Simulation summary

With PET-OMAD-S (machine-learned potential), we obtain for KNbO3 (space group Pm-3m) a V/N of 12.7 Å^3/atom. Experimentally, KNbO3 (P4mm) has a volume of 12.98 Å³/atom (diffraction).
With PET-MAD-S 1.6 (machine-learned potential), we obtain for YInGa4Al2N8 (space group Pm) a V/N of 12.4 Å^3/atom.
Calculations on NaYBi6 (space group P4/mmm) (-3% biaxial strain in the (001) plane) with PET-OMAD-S (machine-learned potential) yield a V/N of 28.7 Å^3/atom.
Calculations on hexagonal Mo<sub>3</sub>WTe<sub>8</sub> (space group P-6m2) with rev-vdW-DF2 yield a V/N of 25.4 Å^3/atom.